Crystal  Symmetry  System  Theory  Remark  Result  expt.
tetragonal Hf2Ti5Al13  P4/mmm  (001) facet  r²SCAN  -  surface energy 1.61 J/m2  -
triclinic YB3O6  P-1  -  r²SCAN+rVV10  -  bulk modulus 106 GPa  -
CsCuHfSe3  Cmcm  -  the study of doping limits (r²SCAN, against HSE06's band edges)  -  p-type doping limit above the valence-band top -0.54 eV; n-type doping limit below the conduction-band bottom 0.32 eV  -
orthorhombic GaCrMo2O8  Immm  -  r²SCAN  -  volume 10.4 Å³/atom  -
chalcopyrite CuGaS2  I-42d  -  r²SCAN  -  shear modulus 39 GPa; Young's modulus 103 GPa  -
monoclinic Nb31VGe15B  Cm  -  r²SCAN  -  formation energy -0.50 eV/atom  -
monoclinic Mg2SnGeN4  Pc  -  the study of doping limits (r²SCAN, against HSE06's band edges)  -  p-type doping limit above the valence-band top 1.18 eV; n-type doping limit below the conduction-band bottom 0.16 eV  -
CdSc4Hf(AsO4)6  C2  -  r²SCAN  -  shear modulus 77 GPa; Young's modulus 202 GPa  -
trigonal Ag2PbTe3  P-3m1  (10-12) facet  RPBE  -  adsorption energy of O by RPBE 1.45 eV  -
orthorhombic SnS  Ama2  -  r²SCAN+rVV10  -  bulk modulus 25 GPa  SnS (Pnma): bulk modulus = 36.6 GPa (synchrotron powder XRD under pressure)
Li3Mg5Ti14Si2O32  P1  -  r²SCAN+U  -  shear modulus 69 GPa; Young's modulus 179 GPa  -
orthorhombic Mg2TiO4  Pnma  -  DD-r²SCANH  -  excess of the least direct gap over the band gap by DD-r2SCANH 0.11 eV  -
Tl2UO4  Pbam  no spin  r²SCAN  -  formation energy -2.25 eV/atom  -
SbTe5  P2/m  -  r²SCAN+rVV10  -  calculated band gap 0.00 eV  -
Ta8W  I4/mmm  -  r²SCAN+rVV10  -  mean surface energy of the equilibrium shape 3.02 J/m²; share of the equilibrium shape on its main form of face 36 %; flatness of the equilibrium shape 1; elongation of the equilibrium shape 1.03; sphericity of the equilibrium shape 0.96; formation energy of a 5 nm particle 0.395 eV per atom  -
tetragonal VW4As  I4/mmm  -  r²SCAN  -  calculated band gap 0.00 eV  -
CuHg2BS4  I-4  (100) surface  r²SCAN  -  surface energy 0.30 J/m2  -
monoclinic TiSeS  P2_1/m  -  r²SCAN+rVV10  -  density 4.17 g/cm³; cohesive energy 4.97 eV/atom; states at Fermi level 0.08 per eV per atom  -
cubic Sc3Ta3Ru8Sn2  Pm-3m  (210) facet  r²SCAN+rVV10  -  surface energy 2.85 J/m2  -
orthorhombic GeSi5  Pbam  -  r²SCAN+rVV10  -  calculated band gap 1.07 eV  -
monoclinic SrO2·8H2O  P2/c  (101) facet  r²SCAN  may be polar  surface energy 0.42 J/m2  -
Sr9Y2Bi2Se9  C2/m  -  HSE  -  calculated least direct gap 1.64 eV; calculated band gap with spin-orbit coupling 1.21 eV  -
monoclinic CuGa2O2(PO4)  C2  -  the study of doping limits (r²SCAN, against HSE06's band edges)  -  n-type doping limit below the conduction-band bottom 2.11 eV; p-type doping limit above the valence-band top -0.36 eV  -
Ni2ZnAl  Fm-3m  -  r²SCAN  -  bulk modulus 174 GPa  -